Simulation summary

According to DFT (PBEsol), tetragonal ZrTaNbN in P4mm has a density of states within about 0.4 eV of the Fermi level of 0.690 states/eV per atom.
According to DFT (r2SCAN), a neutral interstitial O atom (O_i) in tetragonal nickel monoaluminide in I41/amd (36-atom cell) has a density of states within about 0.4 eV of the Fermi level of 0.259 states/eV per atom.
As measured, YVO3 (Pnma) has an ordered moment of 1.72 μB (for V, at 10 K, by neutron diffraction, on a single crystal). At the DFT (PBEsol) level, YVO3 in Pnma shows a density of states within about 0.4 eV of the Fermi level of 0.476 states/eV per atom, a spin polarisation near the Fermi level of 97.00 % and a largest spin moment on one atom of 1.536 μB.
At the r2SCAN+D3(BJ) level, a neutral Nb monovacancy (V_Nb) in trigonal NbW3S6Se2 in P3m1 (48-atom cell) shows a density of states within about 0.4 eV of the Fermi level of 0.147 states/eV per atom.
At the HISS level, a neutral Ag vacancy (site 1 of 2) in Ag4Zn3 in I4/mmm (35-atom cell) (remark: doubtful) shows a density of states within about 0.4 eV of the Fermi level of 0.244 states/eV per atom.
According to HSEsol, a Hf dopant on a Sc site (Hf_Sc) (next to 12 Co, 1 Sc and 3 Zr) in rhombohedral Sc3ZrCo8 in R3m (1 in 9) has a density of states within about 0.4 eV of the Fermi level of 0.704 states/eV per atom.
According to hybrid DFT (HSE06), a neutral Sr monovacancy (V_Sr) (4-fold site) in tetragonal Sr4ZnIn in P4/mmm (24-atom cell) (remark: doubtful: a label or description may not fit the structure that was computed) has a density of states within about 0.4 eV of the Fermi level of 0.676 states/eV per atom.
At the hybrid DFT (HSE06) level, trigonal Ba3LaSn2O9 in P-3m1 shows a density of states within about 0.4 eV of the Fermi level of 0.634 states/eV per atom.
At the hybrid DFT (HSE06) level, a P dopant on a S site (P_S) (site 1 of 3) in trigonal Ti3InS6 in P-3m1 (1 in 18) shows a density of states within about 0.4 eV of the Fermi level of 0.235 states/eV per atom.
According to DFT (PBEsol), a neutral La-on-Au antisite (La_Au) (next to 3 Au) in orthorhombic La2Au3Cu in Pmm2 (24-atom cell) has a density of states within about 0.4 eV of the Fermi level of 0.727 states/eV per atom.
At the vdW-DF3-opt1 level, Sb substituting for P in SrRhPF in P4/nmm (1 in 8) shows a density of states within about 0.4 eV of the Fermi level of 0.426 states/eV per atom.
According to optB88-vdW, rhombohedral LaYS2 in R-3m has a density of states within about 0.4 eV of the Fermi level of 0.514 states/eV per atom.
According to revTPSS, a neutral Mg monovacancy (V_Mg) (14-fold site) in tetragonal Mg3ZrPd4 in P4/mmm (32-atom cell) has a density of states within about 0.4 eV of the Fermi level of 0.515 states/eV per atom.
According to DFT (r2SCAN), monoclinic Sr4As3PF4 in Cm has a density of states within about 0.4 eV of the Fermi level of 0.156 states/eV per atom and an energy of mixing from SrAsF and SrPF in the Cmcm structure of 3.733 meV/atom.
At the rev-vdW-DF2 level, a neutral interstitial N atom (N_i) in monoclinic ScHf3Te8 in C2/m (24-atom cell) shows a density of states within about 0.4 eV of the Fermi level of 0.376 states/eV per atom.
At the hybrid DFT (HSE06) level, a neutral N monovacancy (V_N) (site 1 of 3) in hexagonal Ta3W2N5 in P-6m2 (40-atom cell) shows a density of states within about 0.4 eV of the Fermi level of 0.226 states/eV per atom.
According to hybrid DFT (HSE06), a neutral Mo vacancy in V3Mo in Fm-3m (32-atom cell) has a density of states within about 0.4 eV of the Fermi level of 1.074 states/eV per atom.
Experiment gives UGa3 (Pm-3m) an ordered moment of 0.95 μB (Cu3Au type, for U, 27 K, neutron diffraction). According to DFT-LDA, cubic UGa3 in Pm-3m has a density of states within about 0.4 eV of the Fermi level of 1.343 states/eV per atom and a largest spin moment on one atom of 1.694 μB.
At the DFT (r2SCAN) level, tetragonal V2MoSi in P42/mmc (remark: doubtful: the average over energy may be far from the value at the Fermi level itself, and can even change the other way) shows a density of states within about 0.4 eV of the Fermi level of 0.743 states/eV per atom.
At the BLYP level, Sb substituting for Ta in Ta2Co in I4/mcm (1 in 16) shows a density of states within about 0.4 eV of the Fermi level of 0.941 states/eV per atom.
At the DFT-LDA level, In2Te3 in P-3m1 shows a density of states within about 0.4 eV of the Fermi level of 0.505 states/eV per atom.
According to hybrid DFT (HSE06), monoclinic YAu in P21/m has a density of states within about 0.4 eV of the Fermi level of 0.584 states/eV per atom.
At the DFT (r2SCAN) level, a neutral C vacancy (next to 1 Hf, 3 W and 2 Zr) in HfZrW2C4 in C2/m (32-atom cell) shows a density of states within about 0.4 eV of the Fermi level of 0.298 states/eV per atom.
At the hybrid DFT (HSE06) level, a Cd dopant on a Cu site (Cd_Cu) in hexagonal Mg3Y3PdCuGa in P-6 (25% Cd) shows a density of states within about 0.4 eV of the Fermi level of 0.566 states/eV per atom.
According to BEEF-vdW, tetragonal SrCa2Zn2 in P4/mbm has a density of states within about 0.4 eV of the Fermi level of 0.827 states/eV per atom.
At the SCAN+rVV10 level, a Pt dopant on a Pd site (Pt_Pd) in tetragonal Ca3Pd4Al4 in I-42m (1 in 12) shows a density of states within about 0.4 eV of the Fermi level of 0.457 states/eV per atom.
At the BEEF-vdW level, Pt substituting for Ir (next to 4 Ir, 6 Ta and 2 W) in Ta3WIr4 in Pmmm (1 in 16) shows a density of states within about 0.4 eV of the Fermi level of 0.635 states/eV per atom.
According to WC, Mo3Al8 in C2/m has a density of states within about 0.4 eV of the Fermi level of 0.202 states/eV per atom.
At the r2SCAN+SOC level, rhombohedral Ta5NbN3 in R3 shows a density of states within about 0.4 eV of the Fermi level of 0.409 states/eV per atom.
At the DFT (PBEsol) level, a neutral Cu self-interstitial (Cu_i) in rhombohedral Ag7Cu2 in R-3 (36-atom cell) (remark: doubtful) shows a density of states within about 0.4 eV of the Fermi level of 0.244 states/eV per atom.
At the DFT (PBEsol) level, a neutral Pd vacancy (site 3 of 3) in La2ScPd4Si3 in P-4m2 (30-atom cell) shows a density of states within about 0.4 eV of the Fermi level of 0.690 states/eV per atom.
At the hybrid DFT (HSE06) level, a neutral Zn-on-Al antisite (Zn_Al) in rhombohedral BaPdZnAl in R3m (32-atom cell) shows a density of states within about 0.4 eV of the Fermi level of 0.572 states/eV per atom.